At the Boltzmann equation in the hybrid HSE06, with O's mass set to 64 level, O12Te3W (P-1, no. 2) (temperature: 300, grain: 20, mass of: O, mass: 64.0) shows an average lattice thermal conductivity at 300 K from the Boltzmann transport equation (HSE06, mass of one element changed) of 14.16 W m-1 K-1, a maximum directional κ_lat at T = 300 K from the phonon BTE with HSE06 force constants and an artificial mass for one element of 16.74 W m-1 K-1, a lowest directional κ_L at 300 K from the HSE06 phonon Boltzmann transport equation with one element's mass modified of 12.25 W m-1 K-1, a HSE06 BTE anisotropy factor of κ_lat (max/min over directions) at T = 300 K with the mass of one atomic species changed of 1.37, an average isotopically pure lattice thermal conductivity at 300 K (BTE, HSE06, atomic mass of one element changed) of 14.25 W m-1 K-1 and a mean relative phonon linewidth at 300 K (BTE, HSE06, one element's mass changed) of 0.95 %.
At the r2SCAN+U level, Ba3MoO6 (P21/c) shows a static ε_r of 33.2.
At the strained cells' levels (r2SCAN, without spin-orbit coupling) level, CaMg2Bi2 (P-3m1) shows a hole deformation potential of 3.4 eV.
At the r2SCAN+U level, Cu2O4Sr (I4_1/amd, no. 141) shows a total magnetic moment per atom of 0.00 μB/atom.
According to r²SCAN, Ca2O7V2 (P-1, no. 2) has a clamped-ion dielectric permittivity ε(∞) of 3.61, a minimum optical phonon frequency at q = 0 of 58 1/cm and a wavenumber of the highest vibrational mode at the Brillouin zone center with TO–LO splitting of 983 1/cm.
According to r2SCAN+DMFT at 600 K with J = 1.2 eV and a fixed double counting, B2CoMn2 (Cmmm, no. 65) (j: 1.2, double counting: fixed, bands: r2scan, kelvin: 600, wavelength: 5000) has a paramagnetic gap from the DMFT optics calculation of 0.0 eV, a DMFT-calculated reflectivity R at λ = 5000 nm of 80 %, a DMFT absorption coefficient at 5000 nm of 23.1 per μm, a ratio of DMFT to DFT optical spectral weight up to 0.5 eV of 49 %, an α_sol (flat metal surface, DMFT) of 40.6 % and a DMFT-calculated visible light transmission (VLT) through a 10 nm metal layer of 23 %.
According to r2SCAN+U with the gap of HSE06, with independent particles, ZrV3O9 (Cc) has a k_film(248 nm) of 0.76 and a film refractive index at 248 nm of 2.74.
At the r2SCAN, with independent particles level, BaAu10Pb (I41/amd) shows a k_film(365 nm) of 2.34 and a film refractive index at 365 nm of 1.76.
According to r²SCAN, Co3Sn4 (C2/m, no. 12) has a volume of 17.9 A^3/atom.
At the the Boltzmann equation for a metal (r2SCAN, scaled by Ziman's formula, with PBEsol's spin-orbit correction) level, HgIn3Ir (Pm-3m, no. 221) shows a Ziman resistivity ρ_e-ph at T = 77 K (r²SCAN plus SOC correction, if any) of 13.64 μΩ·cm.
According to r2SCAN+rVV10, BaIn2P2 (P63/mmc) has a total magnetic moment per atom of 0.00 μB/atom.
According to r2SCAN+D4, F2O3Te2 (P-1, no. 2) has a compression modulus of 30 GPa.
At the r²SCAN level, Al2GaTe3 (C2/m, no. 12) shows an E_form of -0.47 eV atom⁻¹.
At the r²SCAN level, Ge3Sr5 (I4/mcm, no. 140) shows a crystal density of 4.14 g/cm^3, an energy above the convex hull of competing phases of 7 meV per atom, an E_coh per atom of 3.24 eV atom⁻¹ and a D(E_F) of 0.25 per eV per atom.
At the r²SCAN level, α-O9P2Zr2 (C2/m, no. 12) shows a volume of 13.3 A^3/atom. As measured, O9P2Zr2 (Cmce) has a volume of 13.06 Å³/atom (diffraction).
At the r²SCAN level, In3PTe3 (Pmn21) shows a compression modulus of 31 GPa.
At the r2SCAN+U+rVV10 level, the (2-1-12) surface of TlMn2Cl6 (P-31m) (remark: may be polar) shows a surface formation energy of 0.36 J/m^2.
According to vdW-DF-cx, Sb3SeTe2 (P-3m1, no. 164) has a volume of 30.1 A^3/atom.
At the r2SCAN+rVV10 level, GdLa3O (Pm-3m, no. 221) shows a volume of 27.7 A^3/atom.
At the r²SCAN level, GaSiTe (R-3m) shows an EPC constant λ at an n-type doping level of 0.1 electrons/atom (r2SCAN) of 1.12, a logarithmic moment ω_log of the r2SCAN Eliashberg spectral function at a doping level of 0.1 e⁻/atom of 7.9 meV, an anisotropic T_c at a doping of 0.1 electrons per atom (r2SCAN) of 7.7 K and a r2SCAN superconducting transition temperature at a doping of 0.1 electrons per atom of 7.4 K.
According to r²SCAN, SrCu9Ge4 (I4/mcm) has a volume of 14.3 A^3/atom. In the lab, it shows a volume of 14.55 Å³/atom (diffraction).
According to r²SCAN, UOsGa3 (Pm-3m) has a shear modulus of elasticity of 84 GPa and an elastic modulus (E) of 209 GPa.
According to r²SCAN, Ag2GeSrTe4 (I222, no. 23) has a crystal density of 5.83 g/cm^3, an energy above the convex hull of competing phases of 27 meV per atom, an E_coh per atom of 3.11 eV atom⁻¹ and a D(E_F) of 0.05 per eV per atom.
At the Meep, on r2SCAN+U with the gap of HSE06 level, CuFe2O12P3 (P-1, no. 2) (gap: HSE06, wavelength: 193, period: 100, width: 30, height: 150) shows a wire-grid polarisation extinction ratio for 193 nm light of 3.9 dB and a wire grid polarizer transmission (193 nm) of 59 %.